{"compound": "W2SSe2Te", "space_group": "P3m1, trigonal", "system": "v_Se⁰ (site 1 of 2), 24-atom supercell, elemental reference states", "method": "rev-vdW-DF2", "defect formation energy [eV]": 2.98}
{"compound": "PbCdNa2", "space_group": "F-43m, cubic", "system": "(110) facet, 10.6 Å thick layer", "method": "WC", "surface formation energy [J/m^2]": 0.47}
{"compound": "Mg2ZnO3", "system": "(001) film, about 9 Å thick ({110} on the underlying cubic axes), with Ca for the outermost Mg", "method": "DFT-PBE", "electron affinity (EA) [eV]": 1.54}
{"compound": "NiCoGeSi", "space_group": "Pmm2, orthorhombic", "method": "PET-OMat-S (machine-learned potential)", "remark": "doubtful: it relaxed to a cell whose proportions differ from the given one's by over 8%", "frequency of the lowest Γ-point optical mode (negative values denote imaginary frequencies) [1/cm]": 142.1}
{"compound": "wurtzite HgSe", "space_group": "P63mc", "system": "(11-20) surface, 6.6 Å film", "observed": "HgSe (F-43m): ionisation energy = 5.8 eV (photoelectric threshold)", "method": "DFT-PBE", "E_vac − E_VBM [eV]": 5.58}
{"compound": "zinc-blende gallium monoarsenide", "system": "v_As⁰, 32 atoms per supercell", "method": "DFT-PBE", "average nearest-neighbor outward relaxation at the defect site [Å]": -0.128, "displacement d_max of the most displaced host atom [Å]": 0.511}
{"compound": "GaTe (gallium monotelluride)", "system": "nanosheet", "method": "DFT-PBE", "E_vac − E_VBM [eV]": 5.31}
{"compound": "NbZr2C2N", "space_group": "P-3m1, trigonal", "system": "(10-10) facet, 5.6 Å thick layer", "method": "AM05", "remark": "doubtful: it includes the strain energy of another functional's geometry", "surface formation energy [J/m^2]": 3.61}
{"compound": "In6PSb5", "space_group": "P-3m1, trigonal", "system": "(10-10) facet, 7.3 Å thick layer", "method": "DFT-r2SCAN", "remark": "doubtful: it includes the strain energy of another functional's geometry", "surface formation energy [J/m^2]": 0.38}
{"compound": "PdSi (palladium monosilicide)", "space_group": "P213, cubic", "system": "Sn_Si, substituted fraction x = 1/16", "method": "r2SCAN+rVV10", "near-Fermi-level density of states (DOS, window half-width ≈ 0.4 eV) [states/eV per atom]": 0.355}
{"compound": "AlF3 (aluminum trifluoride)", "space_group": "Pm-3m, cubic", "system": "v_F⁰, 32 atoms per supercell", "method": "DFT-PBEsol", "net spin magnetisation per cell [μ_B]": 1, "highest spin moment of any atom [μ_B]": 0.076}
{"compound": "ZnCdSSe", "space_group": "P3m1, trigonal", "system": "Li_Zn (site 3 of 3), substituted fraction x = 1/9", "observed": "Cd0.5Zn0.5S0.5Se0.5 (wurtzite, P63mc): band gap = 2.45 eV (film, 300 K, optical transmission)", "method": "DFT-PBEsol", "calculated largest energy gap near the Fermi level [eV]": 0.802, "calculated energy separation between the highest filled and lowest empty states [eV]": 0.000}
{"compound": "GaAl5As2Sb4", "space_group": "C2, monoclinic", "method": "PET-OMat-S (machine-learned potential)", "Hill-averaged shear modulus GH [GPa]": 31.24, "VRH Young's modulus [GPa]": 78.17, "highest zone-center phonon frequency of the computed cell [1/cm]": 341.2, "energy of mixing ΔE_mix (reference states: Ga3AsSb2 and Al3AsSb2, both in space group I-4m2) [meV atom⁻¹]": 4.428, "VRH Poisson's ratio": 0.251, "HV (empirical estimate) [GPa]": 4.718}
{"compound": "B2NP", "space_group": "R3m", "system": "(11-20) surface, 5.8 Å film", "method": "DFT-PBEsol", "E_vac − E_VBM [eV]": 5.37}
{"compound": "NaTl-type ZnLi", "system": "(111) facet, 7.0 Å thick layer", "method": "DFT (LDA)", "remark": "doubtful: it includes the strain energy of another functional's geometry", "surface formation energy [J/m^2]": 0.99}
{"compound": "ZnMgCd2S3Te", "space_group": "Pm, monoclinic", "system": "v_Cd⁰ (next to 3 S and 1 Te), 32-atom supercell, elemental reference states", "method": "DFT-PBE", "remark": "doubtful: it includes the strain energy of another functional's geometry", "defect formation energy [eV]": 3.16}